Calculated properties

CoPtSe4 [P2/m], -1.5% uniaxial strain along [010] by r2SCAN+rVV10 -> volume per atom 19.0 Å^3/atom
Au3Ag2 [C2/m], at 2 GPa by r2SCAN meta-GGA -> volume per atom 17.2 Å^3/atom
Ta₃Nb₃As₃Sb₂P [C2], at 2 GPa by r2SCAN meta-GGA -> volume per atom 18.2 Å^3/atom
Rb₂AuF [Cmcm] by r2SCAN meta-GGA -> volume per atom 30.1 Å^3/atom
NaCl-type InTe by MS1 -> volume per atom 29.8 Å^3/atom [experimental value: volume = 29.22 Å³/atom (diffraction)]
Ge₅Sn [Imm2] by DFT (PBEsol) -> volume per atom 24.7 Å^3/atom
Sr₈RuIr₃ [Pm3̄m] by r2SCAN meta-GGA -> volume per atom 31.4 Å^3/atom
Ga₂Al₃P₅ [C2] by PET-OMAD-S (machine-learned potential) -> volume per atom 20.3 Å^3/atom
GaAl₃P₂As₂ [Cmm2] by HSE12 -> volume per atom 21.6 Å^3/atom
PdAl [P2₁3], +1% biaxial strain in the (001) plane by MEAM (force field) -> volume per atom 13.7 Å^3/atom
Cs₃KPb₄O₆ [R3] by r2SCAN+rVV10 -> volume per atom 25.0 Å^3/atom
Mg₃Y₃Zn₂Al [P6̄2m] by DFT (PBEsol) -> volume per atom 22.4 Å^3/atom
VWSi2C4 [P3m1] by r2SCAN+SOC -> volume per atom 11.1 Å^3/atom
Pt3Al [Pm-3m], -2.25% uniaxial strain along [111] by HSE06 hybrid DFT -> volume per atom 14.5 Å^3/atom
Hg₃ZnSe₄ [Amm2], at 2 GPa by HISS -> volume per atom 26.3 Å^3/atom
BaMg₂PtAu [I4mm] by optB88-vdW -> volume per atom 24.4 Å^3/atom
MnFeAl₂ [P4/mmm], +2% biaxial strain in the (100) plane by MACE-MPA-0 (machine-learned potential) -> volume per atom 12.7 Å^3/atom
TaV₂Ru [F4̄3m] by r2SCAN+rVV10 -> volume per atom 14.3 Å^3/atom
hcp Al by HSE06 hybrid DFT -> volume per atom 16.4 Å^3/atom [experimental value: Al (Fm-3m): volume = 16.60 Å³/atom (diffraction)]
2H-ScCuO₂ [P6₃/mmc], at 2.5 GPa by rigid-ion Morse (force field) -> volume per atom 12.5 Å^3/atom [experimental value: ScCuO2 (P63/mmc) at ambient pressure: volume = 12.77 Å³/atom (100 K, diffraction)]
Nb₂MoAlC₂ [P6₃mc] by r2SCAN meta-GGA -> volume per atom 13.0 Å^3/atom
ZnInAsSe [R3m] by WC -> volume per atom 26.1 Å^3/atom
CdSe [Fm-3m], +1% biaxial strain in the (001) plane by DFT (PBEsol) -> volume per atom 22.6 Å^3/atom [experimental value: unstrained CdSe (P63mc): volume = 28.05 Å³/atom (diffraction)]
Al₄Se₃S₃ [Cm], +1% uniaxial strain along [001] by rVV10 -> volume per atom 22.0 Å^3/atom